{"compound": "InGaAl2N4", "space_group": "Aem2", "method": "DFT-PBEsol", "formation energy [eV atom⁻¹]": -0.83}
{"compound": "B20 RuGe", "space_group": "P213", "system": "-3% uniaxial strain along [110]", "method": "DFT-PBEsol", "volume per atom [Å³ per atom]": 13.9}
{"compound": "Li2TaNbO6", "space_group": "R3", "system": "(0001) plane strained biaxially by -1.5%, remaining dimensions unchanged", "method": "DFT-PBEsol", "remark": "doubtful", "conduction-band effective mass [m_e]": 3.92}
{"compound": "orthorhombic MgSiN2", "space_group": "Pna21", "method": "DFT-PBEsol", "remark": "without LO-TO splitting", "ω_max(Γ) [cm⁻¹]": 946, "experiment": "highest zone-centre phonon 1026 cm⁻¹ (wurtzite-derived orthorhombic, powder, Raman)"}
{"compound": "Nb2S3Se", "space_group": "P-6m2", "method": "DFT (LDA)", "remark": "doubtful: it includes the strain energy of another functional's geometry", "formation energy [eV atom⁻¹]": -1.15}
{"compound": "Pb6SSe5", "space_group": "C2/m", "method": "DFT-PBE", "calculated E_gap [eV]": 0.44}
{"compound": "MoAl", "space_group": "Cmmm", "method": "DFT (r2SCAN)", "volume per atom [Å³ per atom]": 15.1}
{"compound": "B2NAs", "space_group": "P-4m2", "system": "-1% uniaxial strain along [001]", "method": "PET-OMat-S (machine-learned potential)", "volume per atom [Å³ per atom]": 9.7}
{"compound": "Zr2SiPb", "space_group": "Pmn21", "system": "under uniaxial strain of -3% in the [010] direction, other dimensions fixed", "method": "MACE-MPA-0 (machine-learned potential)", "E(ε) − E(0) [meV/atom]": 8.070, "uniaxial stress (+ tensile, − compressive) [GPa]": -4.272}
{"compound": "LiAgBi2O6", "space_group": "R32", "method": "RPBE", "remark": "doubtful: it includes the strain energy of another functional's geometry", "formation energy [eV atom⁻¹]": -0.62}
{"compound": "WMoS3Se", "space_group": "P3m1", "system": "+1.2% biaxial strain in the (0001) plane", "method": "r2SCAN+D3(BJ)", "directionally averaged hole effective mass (harmonic mean) [m_e]": 0.683, "E(ε) − E(0) [meV/atom]": 4.387, "mean in-plane normal stress in the tension-positive convention [GPa]": 3.257}
{"compound": "TiFe3", "space_group": "P4/mmm", "method": "DFT-PBE", "remark": "doubtful", "wavenumber of the lowest-lying optical phonon at the Brillouin zone centre (negative if imaginary) [cm⁻¹]": 178.2}
{"compound": "TiWC", "space_group": "P3m1", "method": "SevenNet-0 (machine-learned potential)", "volume per atom [Å³ per atom]": 13.0}
{"compound": "hexagonal NiSe", "method": "vdW-DF-cx", "D(E) averaged from about 0.2 eV below to about 0.2 eV above EF [states/eV per atom]": 0.680}
{"compound": "Ti4GeSi7", "space_group": "C2", "system": "-1.2% [010] uniaxial strain", "method": "DFT (LDA)", "D(E) averaged from about 0.4 eV below to about 0.4 eV above EF [states/eV per atom]": 0.347}
{"compound": "rock-salt SnSb", "system": "under uniaxial strain of +1% in the [001] direction, other dimensions fixed", "method": "WC", "D(E) averaged from about 0.2 eV below to about 0.2 eV above EF [states/eV per atom]": 0.477, "average band velocity magnitude at EF [10⁵ m/s]": 13.10}
{"compound": "Li2PtOsO6", "space_group": "R-3", "system": "-3% biaxial strain in the (0001) plane, other dimensions held", "method": "DFT-PBE", "remark": "doubtful", "E(ε) − E(0) [meV/atom]": 21.63}
{"compound": "Ba3SrNb2O9", "space_group": "P63/mmc", "method": "DFT-PBE", "a-axis length [Å]": 6.068, "lattice constant c [Å]": 16.01, "ρ [g/cm³]": 5.396, "average nearest-neighbour interatomic distance [Å]": 2.172, "shortest Ba–neighbor distance in the first coordination shell [Å]": 2.755, "distance from Ba to its farthest first-shell neighbor [Å]": 3.060, "experiment": "a = 6.064, c = 15.38 Å (diffraction)"}
{"compound": "Sc2InGaS6", "space_group": "R3", "method": "DFT (LDA)", "remark": "doubtful", "conduction-band effective mass [m_e]": 0.41}
{"compound": "MoRuSi", "space_group": "F-43m", "system": "lattice parameters set to MoCoSi values", "method": "PET-OMat-S (machine-learned potential)", "wavenumber of the lowest-lying optical phonon at the Brillouin zone centre (negative if imaginary) [cm⁻¹]": 299.1}
{"compound": "VNb2TaSe8", "space_group": "Cmmm", "method": "DFT (r2SCAN)", "calculated E_gap [eV]": 0.00}
{"compound": "GeC3O8", "space_group": "C2", "system": "+1.5% biaxial strain in the (001) plane", "method": "DFT (r2SCAN)", "distance from C to its farthest first-shell neighbor [Å]": 1.481, "lattice strain Δd/d0 of the (001) planes [%]": -1.065}
{"compound": "RuTaAg2", "space_group": "Imm2", "system": "at p = 3 GPa", "method": "DFT (r2SCAN)", "volume per atom [Å³ per atom]": 15.9}
{"compound": "Zr2WPtSi4", "space_group": "Pm", "method": "PET-OMat-S (machine-learned potential)", "Voigt–Reuss–Hill shear modulus [GPa]": 58.75, "Hill Young's modulus EH [GPa]": 156.1}